Task: estimate the LDA (VWN) result for La3Au2 (space group I4/mmm).
Answer: density of states within about 0.2 eV of the Fermi level 1.056 states/eV per atom

Q: What does MS0 give for Nb₅Te₂ (space group I4/mmm, tetragonal) ((001) biaxial strain, ε∥ = +2%, ε⊥ = 0)?
A: The density of states within about 0.2 eV of the Fermi level is 0.855 states/eV per atom.

Q: What does DFT (PBEsol) give for CaCo2AsP (space group I4mm)?
A: The density of states within about 0.2 eV of the Fermi level is 0.570 states/eV per atom, the spin polarisation near the Fermi level is 28.43 % and the largest spin moment on one atom is 0.552 μB.

Task: estimate the DFT (PBEsol) result for B₃Ta₃W (space group R3m, rhombohedral) (+2.25% uniaxial deformation along [0001], cell otherwise fixed).
Answer: density of states within about 0.2 eV of the Fermi level 0.433 states/eV per atom, energy relative to the unstrained cell 7.710 meV/atom and uniaxial stress, positive in tension 8.657 GPa

Task: estimate the vdW-DF-cx result for Rh₂Ta (space group Immm, orthorhombic).
Answer: density of states within about 0.2 eV of the Fermi level 1.109 states/eV per atom and mean Fermi velocity 3.069 10⁵ m/s

Task: estimate the DFT (PBEsol) result for Pt3AgGa2 (space group P4/mmm).
Answer: density of states within about 0.2 eV of the Fermi level 0.338 states/eV per atom, shear modulus (Hill average) 43.94 GPa, Young's modulus (Hill average) 122.4 GPa, elastic constant C11 290.2 GPa, elastic constant C12 117.6 GPa and elastic constant C13 166.6 GPa

Q: What does DFT (LDA) give for Au₂CeSi₂ (space group I4/mmm, tetragonal)?
A: The density of states within about 0.2 eV of the Fermi level is 1.882 states/eV per atom, the spin polarisation near the Fermi level is 74.51 % and the largest spin moment on one atom is 0.574 μB.
Experiment gives it an ordered moment of 1.29 μB (for Ce, 5 K, ordered moment of the A-type antiferromagnet).

Task: estimate the MGGAC result for CGe₂MoWY₂ (space group Cm, monoclinic) (+3% uniaxial deformation along [001], cell otherwise fixed) (remark: doubtful: the average over energy may be far from the value at the Fermi level itself, and can even change the other way).
Answer: density of states within about 0.2 eV of the Fermi level 0.263 states/eV per atom

Q: What does OFR2 give for tetragonal CuO₂Sr (at a pressure of 8 GPa)?
A: The density of states within about 0.2 eV of the Fermi level is 0.170 states/eV per atom and the mean Fermi velocity is 6.965 10⁵ m/s.

Q: What does DFT (PBEsol) give for Co₂Si₂Y (space group I4/mmm, tetragonal) (at a pressure of 20 GPa)?
A: The density of states within about 0.2 eV of the Fermi level is 0.490 states/eV per atom.

Task: estimate the DFT (r2SCAN) result for AgSe (space group I4/m) (+2.4% uniaxial strain along [001], other dimensions held).
Answer: density of states within about 0.2 eV of the Fermi level 0.355 states/eV per atom, energy relative to the unstrained cell 5.370 meV/atom and uniaxial stress, positive in tension 2.875 GPa

Q: What does WC give for In2Pd6B (space group Fm-3m)?
A: The density of states within about 0.2 eV of the Fermi level is 0.386 states/eV per atom.